| Crystal | Symmetry | Case | experiment | Functional | Remark | Result |
|---|---|---|---|---|---|---|
| Al2Ba3GeSi | C2/m | - | - | PET-OMat-S (machine-learned potential) | - | shear sound speed (polycrystalline) 2.114 km s⁻¹; Debye temperature (elastic) 220.2 K |
| MoTa3N2 | P-3m1 | P-3m1 order with 25% unlike pairs | - | PBEsol | - | volume 12.9 Å3/atom |
| Fe3Co6Ni2Pd4 | Cm | Cm order with 33% unlike pairs | - | r2SCAN | doubtful: it includes the strain energy of another functional's geometry | energy relative to the Cm ordering with 67% unlike pairs 11.50 meV atom⁻¹ |
| Al2InSc3N6 | Amm2 | +2.4% uniaxial strain along [010] | - | HSE06 | - | lattice parameter along the a axis 4.402 Å; b-axis lattice constant 4.547 Å; unit cell dimension c 12.91 Å; mass density 4.983 g/cc; average distance from each atom to its closest neighbor 2.072 Å; smallest first-neighbour distance of nitrogen 1.988 Å |
| SnAlCu10 | P-62m | - | - | r2SCAN | - | DOS within ~0.4 eV of E_F 0.291 states/eV per atom |
| In5Ga2SbN8 | P3m1 | - | - | TPSS | - | DOS within ~0.4 eV of E_F 0.124 states/eV per atom |
| C10F22 | P-1 | - | - | r2SCAN+D3(BJ) | - | ΔH_f -1.59 eV atom⁻¹ |
| Ti3HfP2 | I4mm | - | - | PET-OMat-S (machine-learned potential) | - | volume 15.5 Å3/atom |
| Al2CS | I-42d | - | - | PBEsol+D3 | - | elastic stiffness coefficient c33 176.5 GPa; elastic stiffness coefficient c44 96.25 GPa; Poisson's ratio (Hill) 0.260; polycrystalline longitudinal sound velocity 8.884 km s⁻¹; shear sound speed (polycrystalline) 5.062 km s⁻¹; Debye temperature (elastic) 676.5 K |
| C2H12N12O4 | C2/c | at 4 GPa | - | DD-r2SCANH | - | computed direct band gap 4.560 eV |
| NiCo | Pm-3m | - | NiCo (alloy, Fm-3m): ordered moment = 1.8 μB (for Co, neutron diffuse scattering) | r2SCAN | - | DOS within ~0.2 eV of E_F 1.112 states/eV per atom; mean Fermi speed 3.491 10⁵ m/s; spin polarization around the Fermi energy -73.22 %; highest spin magnetic moment among all atomic sites 2.016 μB; energy difference ΔE with respect to the P4/nmm phase 133.6 meV atom⁻¹ |
| ZnLi2SiTe4 | I-4 | - | - | TASK | - | computed VBM–CBM gap 2.55 eV |
| Zr4Ta4SiGe3 | Pm | - | - | HISS | - | DOS within ~0.4 eV of E_F 0.378 states/eV per atom |
| NiPb3N2O | P4/mmm | - | - | r2SCAN | - | volume 17.6 Å3/atom |
| CaLiGa3 | I-4m2 | on the lattice of CaZnGa3 | - | r2SCAN | - | computed VBM–CBM gap 0.00 eV |
| GaAl4As4Sb | Imm2 | +0.75% biaxial strain in the (001) plane | - | HSE06 | - | volume 24.1 Å3/atom |
| Nb10Si7 | P-31m | - | - | r2SCAN | - | DOS within ~0.4 eV of E_F 0.454 states/eV per atom; isotropic shear modulus μ (Hill approximation) 115.6 GPa; E_VRH 290.3 GPa; elastic stiffness coefficient c11 377.7 GPa; elastic stiffness coefficient c12 119.6 GPa; elastic stiffness coefficient c13 105.0 GPa |
| Ag3NiBa2Si2 | P3m1 | - | - | PBEsol | - | DOS within ~0.2 eV of E_F 0.443 states/eV per atom; isotropic shear modulus μ (Hill approximation) 23.69 GPa; E_VRH 62.66 GPa; elastic stiffness coefficient c11 115.6 GPa; elastic stiffness coefficient c12 51.26 GPa; elastic stiffness coefficient c13 29.86 GPa |
| GdCsTe2 | P6_3/mmc | - | - | PBEsol | - | volume 38.5 Å3/atom |
| AlAgIrNb | P4_2/mmc | on the lattice of NbIrCuAl | - | r2SCAN | - | average distance from each atom to its closest neighbor 2.678 Å; mean distance d_avg of the 14 nearest atoms from the Ag site 2.854 Å |
| La6IrO12 | R-3 | +1% biaxial strain in the (0001) plane | - | HSE06 | doubtful: the run may have ended in a false, metastable or unconverged electronic or spin state | net magnetization 0.05 Bohr magnetons per atom |
| Cd5BeTe6 | P3m1 | - | - | PBEsol | - | elastic stiffness coefficient c33 84.75 GPa; elastic stiffness coefficient c44 13.02 GPa; Poisson's ratio (Hill) 0.345; polycrystalline longitudinal sound velocity 3.313 km s⁻¹; shear sound speed (polycrystalline) 1.612 km s⁻¹; Debye temperature (elastic) 170.0 K |
| Cd4Cu2S5O | C2/m | at 7.5 GPa | - | PBEsol | - | computed VBM–CBM gap 0.00 eV |
| CoPbBaGe2 | I4mm | - | - | optB88-vdW | - | DOS within ~0.2 eV of E_F 0.629 states/eV per atom |